With r²SCANh, we obtain for Cu$_2$GaBS$_4$ (space group I-4) a theoretical minimum direct band gap of 2.91 eV, a theoretical E$_g$^SOC of 2.91 eV, a crystal density of 4.29 g cm⁻³ and an energy above the convex hull of competing phases of 9 meV per atom. With HSE06 hybrid DFT, we obtain for Cs$_2$Hf$_7$O$_{15}$ (space group C2/m) a theoretical minimum direct band gap of 4.75 eV. Calculations on Ti$_3$Te$_2$O$_{12}$ (space group P321) with HSE06 hybrid DFT yield a theoretical minimum direct band gap of 3.68 eV and a theoretical E$_g$^SOC of 3.67 eV. Calculations on YAlAs$_2$ (space group P3m1) with HSE06 hybrid DFT yield a theoretical minimum direct band gap of 1.59 eV and a theoretical E$_g$^SOC of 0.86 eV. Calculations on Cs2SmYS4 (space group Pmma) with HSE06 hybrid DFT (remark: 4f levels left out) yield a theoretical minimum direct band gap of 3.12 eV and a theoretical E$_g$^SOC of 3.07 eV. With HSE06 hybrid DFT, we obtain for Bi$_3$InS$_6$ (space group Ia-3) a theoretical minimum direct band gap of 2.05 eV. With HSE06 hybrid DFT, we obtain for AgTaF$_6$ (space group P4$_2$/mcm) a theoretical minimum direct band gap of 5.56 eV and a theoretical E$_g$^SOC of 5.40 eV. Calculations on Cs2TeO4 (space group Pnma) with HSE06 hybrid DFT yield a theoretical minimum direct band gap of 4.93 eV and a theoretical E$_g$^SOC of 4.93 eV. With HSE06 hybrid DFT, we obtain for CsKNa$_2$Li$_{12}$Si$_4$O$_{16}$ (space group I4/m) a theoretical minimum direct band gap of 6.79 eV. Calculations on RbYP4O12 (space group P21/c) with HSE06 hybrid DFT yield a theoretical minimum direct band gap of 7.60 eV. With HSE06 hybrid DFT, we obtain for CuHfNSe (space group R-3m) a theoretical minimum direct band gap of 2.05 eV and a crystal density of 9.15 g cm⁻³. With HSE06 hybrid DFT, we obtain for K$_2$Li$_2$CuGaSe$_4$ (space group Ibam) a theoretical minimum direct band gap of 2.65 eV, a theoretical E$_g$^SOC of 2.59 eV, a crystal density of 3.78 g cm⁻³ and an energy above the convex hull of competing phases of 4 meV per atom. With HSE06 hybrid DFT, we obtain for double perovskite Lu$_2$CoMnO$_6$ a theoretical minimum direct band gap of 3.30 eV, a crystal density of 8.74 g cm⁻³ and an energy above the convex hull of competing phases of 15 meV per atom. Calculations on AlSi$_2$Te (space group P-3m1) with HSE06 hybrid DFT yield a theoretical minimum direct band gap of 1.94 eV and a theoretical E$_g$^SOC of 1.34 eV. With HSE06 hybrid DFT, we obtain for Cu(N$_2$)(PF$_6$) (space group P2$_1$3) a theoretical minimum direct band gap of 5.79 eV. With r²SCAN+rVV10, we obtain for BaHfN$_2$ (space group P4/nmm) a theoretical minimum direct band gap of 1.65 eV. As measured, it has a smallest direct gap of 2.18 eV (298 K, diffuse reflectance).